DFT results

| compound | space group | case | experiment | theory | remark | result |
|---|---|---|---|---|---|---|
| monoclinic dipotassium disilicate | Cc, no. 9 | - | formation enthalpy = -2508.7 kJ/mol (monoclinic, 298 K) | LDA | - | heat of formation -2.83 eV atom⁻¹ |
| Mn5Si3-type Zr<sub>5</sub>Si<sub>3</sub> | P6<sub>3</sub>/mcm, no. 193 | - | volume = 18.71 Å³/atom (diffraction) | LDA | - | atomic volume 18.4 Å^3/atom |
| spinel CdCr2O4 | Fd-3m | - | - | HSEsol | of the electrons alone, at long wavelengths | refractive index 2.12; birefringence 0.000 |
| B20 RuGe | P2<sub>1</sub>3, no. 198 | - | - | PBE+D3 | - | atomic volume 14.2 Å^3/atom |
| BiTeCl | P63mc | - | - | optB86b-vdW | - | atomic volume 33.0 Å^3/atom |
| skutterudite rhodium triarsenide | - | - | a = 8.443 Å | r2SCAN+rVV10 | - | cell parameter a 8.473 Å |
| orthorhombic bismuthyl iodate | Pca2<sub>1</sub>, no. 29 | - | optical gap = 3.13 eV (orthorhombic, powder, 298 K, indirect, UV-vis diffuse reflectance) | HSEsol | - | calculated bandgap energy 3.65 eV |
| InAlP2 | I-42d | - | - | r2SCAN | - | cell parameter a 5.688 Å |
| marcasite-type ruthenium diantimonide | - | - | volume = 21.05 Å³/atom (diffraction) | rVV10 | - | atomic volume 22.6 Å^3/atom |
| CrB-type ZrPt | - | - | formation enthalpy = -190 kJ/mol, or -0.99 eV/atom | r2SCAN+rVV10, corrected for spin-orbit coupling | - | heat of formation -1.18 eV atom⁻¹ |
| rhombohedral thallium arsenic selenide | R3m, no. 160 | using the r2SCAN-rVV10 relaxed structure | band gap = 1.3 eV | G₀W₀@r2SCAN | - | calculated E<sub>g</sub>^dir 1.41 eV |
| eulytite (bismuth orthosilicate) | - | - | - | PBE0 | - | elastic stiffness constant C<sub>33</sub> 131 GPa; elastic stiffness constant C<sub>44</sub> 53.1 GPa; elastic stiffness constant C<sub>66</sub> 53.1 GPa |
| triclinic Pb<sub>2</sub>V<sub>2</sub>O<sub>5</sub>(SeO<sub>3</sub>)<sub>2</sub> | P-1, no. 2 | - | - | PBEsol | - | heat of formation -1.61 eV atom⁻¹ |
| anosovite-type tritantalum pentanitride | - | single point on the r2SCAN geometry | - | G₀W₀@r2SCAN, plus r2SCAN's shift by spin-orbit coupling | - | calculated E<sub>g</sub>^dir 2.45 eV |
| CuAl2O4 | Fd-3m | - | - | AM05 | - | spin magnetic moment of Cu 0.61 Bohr magnetons |
| antifluorite Mg2Ge | Fm-3m | - | bulk modulus = 54.6 GPa (Voigt average from measured stiffnesses) | optB86b-vdW | - | B<sub>0</sub> 52 GPa |